First-principles data

r2SCAN predicts that A15-type V3Ge has a volume per atom of 13.3 A^3/atom. In the lab, it shows a volume of 13.61 Å³/atom (diffraction).
r2SCAN gives Tm10Pb4C3 [I4/mmm] a volume per atom of 23.4 A^3/atom.
r2SCAN predicts that SrZn2O3 [Cmc21] has a bulk elastic modulus of 113 GPa.
r2SCAN predicts that a (001) slab of Li5YS4 [Immm] has a specific surface energy of 0.44 J m-2.
r2SCAN, harmonic gives Mn3Co3Ga2 [Pmmm] an ω_max (r2SCAN) of 299 cm-1, an ω_min at cell-doubling q-points (r2SCAN, negative if imaginary) of 68 cm-1, a ratio of upper to lower edge energy of the lowest-energy phonon gap with the r2SCAN meta-GGA (taken as 1 if gapless) of 1 and a r2SCAN harmonic volumetric specific heat at 298 K of 3.009 MJ/(m³·K).
r2SCAN predicts that chalcopyrite CaGeN2 has a ΔE_f of -0.80 eV per atom.
r2SCAN gives Nb3O [R-3c] a volume per atom of 14.9 A^3/atom.
the Bethe-Salpeter equation (on r2SCAN's bands) predicts that Ca3Ga2O6 [R-3m] (gap: G0W0) has a BSE binding energy of the lowest singlet exciton of 0.532 eV, an energy separation from S_1 to the first bright excitonic state of 90 meV, an energy of the first non-dark singlet exciton relative to the lowest singlet of 90 meV, a total oscillator strength of the first bright excitonic transition of 0.57 per nm³, a first bright exciton's oscillator strength in its most strongly absorbed polarisation of 0.9 per nm³ and an exciton singlet–triplet splitting of 60.1 meV.
r2SCAN+rVV10 gives SmNi2Sb2 [P4/nmm] (remark: 4f moments left out) a net magnetic moment μ of 0.00 Bohr magnetons per atom.
r2SCAN predicts that L12 MnPd3 [Pm-3m] has a bulk elastic modulus of 162 GPa.
r2SCAN gives La3BiSe2 [P-3m1] a phonon-limited electrical resistivity at 300 K in the lowest-resistivity direction of 42.74 μΩ·cm, a ratio of the resistivity along the least conductive direction to that along the most conductive of 1.36, a phonon-limited resistivity at 77 K from the Ziman formula (r2SCAN) of 9.37 μΩ·cm, a phonon-limited (1/ρ)(dρ/dT) at T = 300 K from r2SCAN of 0.346 % per K, a Drude momentum relaxation time at T = 300 K calculated with r²SCAN of 11.3 fs and a r2SCAN plasma frequency of 3.04 eV.
HSE06 gives K3Ge3N5 [P-1] a calculated band gap of 2.39 eV.